First-principles data

Compound  Space group  Case  experiment  Method  Resistivity from phonons at 300 K (in the basal plane) [μΩ cm]  Resistivity from phonons at 300 K (along c) [μΩ cm]  Electron-phonon coupling constant λ  Electrons' mean free path at 300 K [nm]
tetragonal Al$_{3}$Ag  P4/mmm, tetragonal  -  -  GGA-PBEsol  3.888  6.253  0.377  17.85
MAX-phase Ti$_{2}$CGe  -  +0.75% strain applied along the [0001] axis  unstrained Ti2CGe (211 MAX phase, P63/mmc): resistivity = 30 μΩ cm (300 K)  GGA-PBEsol  14.88  18.60  0.305  8.853
cubic indium monotelluride (InTe)  Fm$\bar{3}$m, cubic  -3% (111) biaxial strain  unstrained InTe (cubic rocksalt, Fm-3m): electron–phonon coupling constant = 0.63 (by McMillan's formula, specific heat with McMillan formula)  r²SCAN  22.61  20.37  0.759  5.942
rutile ruthenium dioxide  -  -1% strain applied along the [001] axis  unstrained RuO2 (P42/mnm): resistivity = 50 μΩ cm (approximate value), resistivity = 36 μΩ cm (along c, 295 K, AC four-probe)  GGA-PBEsol  47.27  48.49  1.524  4.184